Computed values

r2SCAN+rVV10 predicts that O1-nickel dioxide (P-3m1) (+0.75% strain applied along the [1-100] axis) has a calculated band gap of 1.1 eV. PET-MAD-S 1.6 (machine-learned potential) gives trigonal CGeSi2 (P3m1) a lowest optical phonon at the zone centre (negative if imaginary) of 56.14 cm⁻¹. r2SCAN predicts that tetragonal Al2As2InN (I-4m2) (ε_biax = +2% in the (001) plane) has a calculated band gap of 0.3 eV. HSE06 predicts that trigonal F6GaInMn (P312) (ε_biax = -1.5% in the (0001) plane) (remark: doubtful: two programs disagree under PBEsol) has a lattice constant c of 6.071 Å, a mean distance to the nearest neighbour of 2.027 Å, a shortest distance from F to its first shell of neighbours of 1.901 Å and a strain normal to the (0001) plane of 1.734 %. PBEsol+D3(BJ) gives monoclinic AgO2Sb (C2/c) a mean electronic relative permittivity of 6.083 and a long-wavelength refractive index (mean over directions) of 2.466. HSE06 predicts that In2BC2 (I4/mmm) has an elastic constant C33 of 395.6 GPa, an elastic constant C44 of 48.40 GPa, a Poisson's ratio (Hill average) of 0.274, a longitudinal speed of sound in a polycrystal of 5.585 km/s, a transverse speed of sound in a polycrystal of 3.116 km/s and an elastic Debye temperature of 435.3 K. PBEsol+D3(BJ) predicts that cubic barium hexafluorostannate (Fm-3m) (ε_biax = +1.6% in the (001) plane) has a mean electronic relative permittivity of 1.819, a long-wavelength refractive index (mean over directions) of 1.349 and a birefringence (extraordinary less ordinary index) of 0.004. PBEsol gives Pb3Sn2S2Se3 (R3m) (-1% biaxial strain in the (11-20) plane) an energy relative to the unstrained cell of 1.792 meV/atom and a mean in-plane stress, positive in tension of -1.098 GPa. HSEsol predicts that MgRuGa (Cmcm) has a density of states within about 0.2 eV of the Fermi level of 0.250 states/eV per atom. PBEsol gives Sr7CaAs4 (R3m) an elastic constant C33 of 20.79 GPa, an elastic constant C44 of 3.70 GPa, a Poisson's ratio (Hill average) of 0.286, a longitudinal speed of sound in a polycrystal of 2.930 km/s, a transverse speed of sound in a polycrystal of 1.605 km/s and an elastic Debye temperature of 153.4 K. Stillinger-Weber (force field) predicts that trigonal S2TeZn3 (P3m1) has a shear modulus (Hill average) of 36.95 GPa, a Young's modulus (Hill average) of 99.30 GPa, an elastic constant C11 of 190.5 GPa, an elastic constant C12 of 95.00 GPa, an elastic constant C13 of 69.10 GPa and an elastic constant C33 of 131.3 GPa. PBEsol predicts that orthorhombic Hg3S4Zn (Amm2) has a calculated band gap of 0.0 eV. PBEsol predicts that MgMoN2 (P63/mmc) has a volume of 10 Å³ per atom. Experimentally, it has a volume of 9.68 Å³/atom (298 K, diffraction). r2SCAN predicts that tetragonal AuPt5 (P4/mmm) (at 15 GPa) has a change in volume of -5.150 %. TPSSh gives MgCdSSe (P3m1) a volume of 26 Å³ per atom. PBEsol gives tetragonal LaPPt5 (P4/mmm) a formation energy of -0.7 eV per atom. mBEEF gives triclinic Ba2STe3 (P1) a volume of 40 Å³ per atom. r2SCAN gives rhombohedral AgBiBr6Na2 (R3) a formation energy of -1.3 eV per atom. PBEsol gives RaBi2O6 (P-31m) an electron effective mass of 0.38 electron masses. r2SCAN predicts that cubic AlH6K2Li (Fm-3m) (ε_biax = -0.8% in the (001) plane) has an energy relative to the unstrained cell of 0.268 meV/atom and a mean in-plane stress, positive in tension of -0.466 GPa. r2SCAN predicts that orthorhombic Pd2TiZr3 (Amm2) has a volume of 19 Å³ per atom. PBEsol on HSE06 bands+SOC gives tetragonal AsBaLi2P (I4mm) an electron mobility at 300 K (mean over directions) of 79.61 cm²/(V s), an electron mobility at 300 K (in the basal plane) of 57.25 cm²/(V s), an electron mobility at 300 K (along c) of 124.3 cm²/(V s), a hole mobility at 300 K (mean over directions) of 42.75 cm²/(V s), a hole mobility at 300 K (in the basal plane) of 34.09 cm²/(V s) and a hole mobility at 300 K (along c) of 60.07 cm²/(V s). HSE06 gives CdCoS2 (P-4m2) (remark: not the ground state; doubtful: it includes the strain energy of another functional's geometry) a formation energy of -0.5 eV per atom. r2SCAN gives monoclinic AgAu3In2Pd6 (Cm) a volume of 16 Å³ per atom. PET-OMAD-S (machine-learned potential) gives tetragonal NbRu2Ti (P4/mmm) a formation energy of -0.5 eV per atom. SCAN+rVV10 predicts that rhombohedral Bi2GeSe5Sn (R3m) has a volume of 28 Å³ per atom. HSE06 gives rhombohedral AlGa2In2N5 (R3m) a calculated band gap of 1.6 eV. optPBE-vdW gives tetragonal BGaP2 (P-4m2) a volume of 16 Å³ per atom. PBEsol gives hexagonal Co6GaGe4Zn (P6/mmm) a density of states within about 0.4 eV of the Fermi level of 0.873 states/eV per atom, a spin polarisation near the Fermi level of -10.79 % and a largest spin moment on one atom of 0.465 μB. r2SCAN gives tetragonal BaCa2LiSr (P4/mmm) a volume of 48 Å³ per atom. r2SCAN gives CaAg3Ga2 (Cmmm) (+1% biaxial strain in the (001) plane) a lowest optical phonon at the zone centre (negative if imaginary) of 53.05 cm⁻¹. HSE06 gives tetragonal Ag2CdS4Sn (I-4) a calculated smallest direct gap of 1.534 eV and a hole mass (harmonic mean over directions) of 0.485 m_e.